{"formula": "TaZr5Sb2", "sg": "C2/c", "case": "P dopant on a Sb site (P_Sb), 1 out of 8", "xc": "r2SCAN+SOC", "density of states within about 0.4 eV of the Fermi level [states/eV per atom]": 0.764}
{"formula": "AgNa4I5(11-20) surface", "sg": "R-3m", "case": "8.9 Å thick", "xc": "r2SCAN-L", "electron affinity [eV]": 2.3}
{"formula": "β-NaFeO2-type magnesium silicon nitride", "case": "Sb dopant on a Mg site (Sb_Mg), 6.25% Sb doping", "xc": "HSE06", "lattice constant a [Å]": 5.287, "lattice constant b [Å]": 6.498, "lattice constant c [Å]": 5.016, "mean distance from the doped site to its 4 nearest neighbours [Å]": 2.384, "change in volume per atom [%]": 1.903}
{"formula": "Sn2PbK2Se4", "sg": "C2/m", "xc": "LDA", "mean electron effective mass [electron masses]": 0.27}
{"formula": "lead tetroxide", "sg": "P42/mbc", "xc": "MACE-MPA-0 (machine-learned potential)", "volume [Å³ per atom]": 20, "experiment": "volume = 18.20 Å³/atom (293 K, diffraction)"}
{"formula": "A15 AlMo3", "case": "Si dopant on an Al site (Si_Al), 1 out of 8", "xc": "PBEsol", "substitution energy [eV]": -0.5}
{"formula": "Pt2B", "case": "(10-11) thin film, with a thickness of about 10 Å", "xc": "WC", "density of states within about 0.2 eV of the Fermi level [states/eV per atom]": 0.339}
{"formula": "TaFr2Cl6", "sg": "Fm-3m", "xc": "HSEsol", "theoretical band gap [eV]": 0.0}
{"formula": "CrSr2BaF8", "sg": "P-1", "xc": "MACE-MPA-0 (machine-learned potential)", "lowest optical phonon at the zone centre (negative if imaginary) [cm⁻¹]": 68.17}
{"formula": "ordered W0.375Mo0.625", "sg": "P4mm", "case": "neutral antisite W on the Mo sublattice (W_Mo) (site 1 of 4), cell size N_atoms = 32", "xc": "r2SCAN+SOC", "density of states within about 0.4 eV of the Fermi level [states/eV per atom]": 0.529}
{"formula": "AlAg2Ba(10-10) surface", "sg": "P63/mmc", "case": "7.9 Å thick", "xc": "r2SCAN+SOC", "remark": "doubtful", "density of states within about 0.2 eV of the Fermi level [states/eV per atom]": 0.694}
{"formula": "HfTaNbWC4", "sg": "Cm", "xc": "r2SCAN+SOC", "density of states within about 0.4 eV of the Fermi level [states/eV per atom]": 0.305}
{"formula": "RbK4CuSb2", "sg": "R-3m", "case": "(11-20) surface, 11.8 Å film", "xc": "r²SCAN", "mean distance to the nearest neighbour [Å]": 3.086, "distance between the film's outermost nuclei [Å]": 9.789, "shortest distance between two atoms [Å]": 2.476}
{"formula": "NaSrBi", "case": "(10-10) film, about 7 Å thick (on the ordered crystal's own axes)", "xc": "GW (G0W0 from r2SCAN)", "theoretical band gap [eV]": 0.9}
{"formula": "Cr", "sg": "Pm-3n", "case": "Mo substituting for Cr (14-fold site), 1 in 32", "xc": "r²SCAN", "substitution energy [eV]": 0.4}
{"formula": "GaIn3Pt2Ca2", "sg": "Cm", "case": "Hf dopant on a Ca site (Hf_Ca) (next to 3 Ga, 7 In and 3 Pt), 1 out of 8", "xc": "HSE06", "substitution energy [eV]": 1.0}